Simulation summary

Crystal & Symmetry & Case & Theory & Remark & Result & experimental value \\
\hline
wolframite-type gallium orthotantalate & - & Rh-for-Ga substitution (RhGa), substituted fraction x = 1/4 & SCAN & doubtful: it includes the strain energy of another functional's geometry & substitution energy E$_{sub}$ 2.79 eV & - \\
Zr$_{4}$TiIn$_{3}$ & I4/mmm & - & r2SCAN+SOC & doubtful: it includes the strain energy of another functional's geometry & ΔH$_{f}$ -0.34 eV per atom & - \\
rutile-type silicon(IV) oxide & - & (1 0 0)-oriented surface, 10.5 Å thick film & revTPSS & doubtful: it includes the strain energy of another functional's geometry & surface energy 1.28 J/m2 & SiO2 (phase not stated): mean surface energy = 0.307 J/m² (silica) \\
Au$_{4}$Ag$_{5}$ & I4/mmm & - & LDA & - & density of states within about 0.2 eV of the Fermi energy 0.273 states/eV per atom & - \\
MgScCu$_{2}$ & P6$_{3}$/mmc & - & LDA & doubtful: it includes the strain energy of another functional's geometry & ΔH$_{f}$ -0.18 eV per atom & - \\
MgNi3F8 & R-3m & - & rev-vdW-DF2 & - & maximum site-projected spin moment 1.666 μ_B & - \\
Ca$_{2}$Pd$_{4}$AgSb$_{3}$ & P-4m2 & In-for-Pd substitution (InPd) (site 1 of 3), 12.5% In substitution & vdW-DF3-opt1 & - & density of states within about 0.4 eV of the Fermi energy 0.442 states/eV per atom & - \\
AcLaS$_{4}$ & Cm & (0 1 0)-oriented surface, 5.2 Å thick film & v2-sregTM & - & calculated direct gap E$_{g}$,dir 2.763 eV & - \\
lead tetragermanate & P-6c2 & - & PBEsol & - & average volume per atom 13.8 Å³/atom & PbGe4O9 (C2): volume = 12.59 Å³/atom (diffraction) \\
potassium manganese trichloride & P2$_{1}$/m & neutral interstitial F atom (F$_{i}$), calculated in a cell of 30 atoms & LDA+U & not the ground state & net μ$_{spin}$ per cell 29 μ_B; maximum site-projected spin moment 4.730 μ_B & - \\
YSc$_{2}$N & R-3m & (11-20)-oriented surface, 6.5 Å thick film & HSE06 & - & calculated E$_{gap}$ 0.00 eV & - \\
L21 Co$_{2}$FeSi & - & Zn-for-Co substitution (ZnCo), substituted fraction x = 1/16 & r2SCAN & - & density of states within about 0.4 eV of the Fermi energy 0.400 states/eV per atom; DOS spin polarization near E$_{F}$ -31.33 %; net μ$_{spin}$ per cell 46.74 μ_B; maximum site-projected spin moment 3.154 μ_B & - \\
Ba$_{2}$MgP$_{2}$ & Cmc2$_{1}$ & neutral Ba vacancy (VBa) (9-fold site), calculated in a cell of 30 atoms & DD-r2SCANH & doubtful: the moment doesn't fit the electron count, so bands are partly filled on this k-mesh & calculated max. energy gap near E$_{F}$ 1.300 eV; calculated ε(lowest unoccupied) − ε(highest occupied) 0.000 eV; net μ$_{spin}$ per cell 1 μ_B; maximum site-projected spin moment 0.295 μ_B & - \\
beta-molybdenum digermanide & I4/mmm & - & SCAN+rVV10 & doubtful: it includes the strain energy of another functional's geometry & ΔH$_{f}$ -0.23 eV per atom & - \\
LaPtAuAl$_{2}$ & P4/nmm & (1 0 0)-oriented surface, 6.6 Å thick film & GAM & doubtful: it includes the strain energy of another functional's geometry & surface energy 1.15 J/m2 & - \\
Ti$_{3}$Ge & Pm-3n & Sb-for-Ge substitution (SbGe), substituted fraction x = 1/8 & PBEsol & - & density of states within about 0.4 eV of the Fermi energy 1.394 states/eV per atom & - \\